First-principles data

Experiment gives InLiS2 (Pna21) a band gap of 3.57 eV (298 K). Calculations on β-NaFeO2-type InLiS2 with r2SCAN+rVV10 yield a calculated band gap of 2.75 eV. Calculations on ThBa3Se7 [Imm2] (on the r2SCAN+rVV10 structure) with G0W0@HSE06 yield a calculated band gap of 2.51 eV. Measurements on MnI2 (P-3m1) find a band gap of 4.4 eV (film, 1 layer, scanning tunnelling microscopy and spectroscopy). With rVV10, we obtain for MnI2 [P-3m1] a calculated band gap of 1.43 eV. Experimentally, BiCsGeS4 (monoclinic) has a band gap of 2.28 eV. Calculations on BiCsGeS4 [P21/c] (on the r2SCAN+rVV10 structure) with G0W0@r2SCAN yield a calculated band gap of 3.04 eV. When BaLiF3 (Pm-3m) is measured, the optical gap is 10.08 eV (single crystal, VUV absorption edge). Calculations on BaLiF3 [Pm-3m] with r2SCAN0 yield a calculated band gap of 10.00 eV. In experiments on MnBi2Te4 (R-3m), the band gap is 0.17 eV (single crystal, 30 K, infrared interband onset). Calculations on MnBi2Te4 [R-3m] with r2SCAN yield a calculated band gap of 1.00 eV. As measured, Ga2O3 (C2/m) has a band gap of 4.9 eV (monoclinic). With HSE06, we obtain for β-Ga2O3 [C2/m] (on the r2SCAN structure) a calculated band gap of 4.17 eV. Measurements on HoN (Fm-3m) find a smallest direct gap of 1.48 eV (film, optical spectroscopy). With PBE0, we obtain for HoN [Fm-3m] (on the r2SCAN structure) (remark: 4f levels left out) a calculated band gap of 1.53 eV. In the lab, ZnAs (Pbca) shows a band gap of 0.9 eV (diffuse reflectance). With an optimally tuned hybrid with spin-orbit coupling, we obtain for ZnAs [Pbca] (on the r2SCAN structure) a calculated band gap of 0.81 eV. As measured, V4GaSe8 (F-43m) has a band gap of 0.17 eV (cubic lacunar spinel, single crystal, 300 K, infrared reflectivity). Calculations on lacunar spinel V4GaSe8 [F-43m] with r2SCAN0 yield a calculated band gap of 1.60 eV. Calculations on antifluorite Rb2S [Fm-3m] with RPBE yield a calculated band gap of 2.05 eV. In experiments on NaAsS2 (P21/c), the band gap is 2.23 eV. Calculations on NaAsS2 [P21/c] with RPBE (remark: it relaxed far from the starting structure) yield a calculated band gap of 1.43 eV.